Calculated properties

Formula, Symmetry, Case, Method, Result, experiment
RbO3Br, R3m, -, PET-OMAD-S (machine-learned potential), "C44 12.75 GPa; Poisson's ratio (Hill) 0.236; vL (polycrystal) 2.986 km s⁻¹; speed of sound (shear waves, polycrystal) 1.755 km s⁻¹; Debye temperature (elastic) 222.0 K", -
CuPt-ordered GaInAs2, -, -, PET-OMAD-S (machine-learned potential), "C44 25.12 GPa; Poisson's ratio (Hill) 0.284; HV (empirical estimate) 4.353 GPa; vL (polycrystal) 4.193 km s⁻¹; speed of sound (shear waves, polycrystal) 2.302 km s⁻¹; Debye temperature (elastic) 259.5 K", -
rhombohedral GeTe, -, (0001) in-plane biaxial strain of -2.4%, PBEsol, "C44 49.10 GPa; ΔE vs. the undeformed cell 10.09 meV per atom; average in-plane stress (tensile positive) -2.630 GPa; Poisson's ratio (Hill) 0.200; vL (polycrystal) 3.763 km s⁻¹; speed of sound (shear waves, polycrystal) 2.305 km s⁻¹", "unstrained GeTe (R3m): Poisson's ratio = 0.27 (resonant ultrasound spectroscopy at room temperature), longitudinal speed of sound = 3437 m/s, transverse speed of sound = 1.74 km/s (polycrystal, 300 K, resonant ultrasound)"
AgScS2, P3m1, -, SevenNet-0 (machine-learned potential), "C44 11.23 GPa; Poisson's ratio (Hill) 0.378; vL (polycrystal) 4.436 km s⁻¹; speed of sound (shear waves, polycrystal) 1.964 km s⁻¹; Debye temperature (elastic) 238.9 K", -
Nb2ZrHfN4, P-6m2, -, PET-MAD-S 1.6 (machine-learned potential), "C44 162.8 GPa; Poisson's ratio (Hill) 0.202; vL (polycrystal) 7.089 km s⁻¹; speed of sound (shear waves, polycrystal) 4.333 km s⁻¹; Debye temperature (elastic) 637.0 K", -
In2GaAlN4, P-42m, -, PET-OMAD-S (machine-learned potential), "C44 103.3 GPa; Poisson's ratio (Hill) 0.293; HV (empirical estimate) 11.43 GPa; vL (polycrystal) 6.527 km s⁻¹; speed of sound (shear waves, polycrystal) 3.529 km s⁻¹; Debye temperature (elastic) 497.9 K", -
InAuAgSn, P3m1, -, PET-MAD-S 1.6 (machine-learned potential), C44 23.93 GPa; Poisson's ratio (Hill) 0.420, -
AuPd2In, P3m1, -, PET-OMat-S (machine-learned potential), "C44 38.32 GPa; Poisson's ratio (Hill) 0.399; vL (polycrystal) 3.452 km s⁻¹; speed of sound (shear waves, polycrystal) 1.414 km s⁻¹; Debye temperature (elastic) 182.3 K", -
Pt2Mo5Ta, P-4m2, -, PET-OMat-S (machine-learned potential), "C44 51.97 GPa; Poisson's ratio (Hill) 0.358; vL (polycrystal) 4.993 km s⁻¹; speed of sound (shear waves, polycrystal) 2.350 km s⁻¹; Debye temperature (elastic) 312.6 K", -
hexagonal NbB2, -, -, PET-OMat-S (machine-learned potential), "C44 214.6 GPa; Poisson's ratio (Hill) 0.193; vL (polycrystal) 8.871 km s⁻¹; speed of sound (shear waves, polycrystal) 5.471 km s⁻¹; Debye temperature (elastic) 853.0 K", "Debye temperature = 606 K (calorimetric, low-temperature heat capacity)"
Ag, -, -, PBEsol, "C44 53.58 GPa; isotropically averaged Drude plasma energy 9.209 eV; product of resistivity and electron mean free path, averaged over directions 8.332 10⁻¹⁶ Ω m²; Poisson's ratio (Hill) 0.366; vL (polycrystal) 3.929 km s⁻¹; speed of sound (shear waves, polycrystal) 1.809 km s⁻¹", "C44 = 46 GPa (fcc, single crystal), plasma energy = 9.2 eV (Drude plasma energy), Poisson's ratio = 0.37 (fcc, 298 K), longitudinal speed of sound = 3704 m/s (293 K), transverse speed of sound = 1.61 km/s (polycrystal, 295 K)"
InAl2NAs2, I-4m2, -, PBEsol, "C44 38.60 GPa; Poisson's ratio (Hill) 0.319; HV (empirical estimate) 5.290 GPa; vL (polycrystal) 5.215 km s⁻¹; speed of sound (shear waves, polycrystal) 2.687 km s⁻¹; Debye temperature (elastic) 335.9 K", -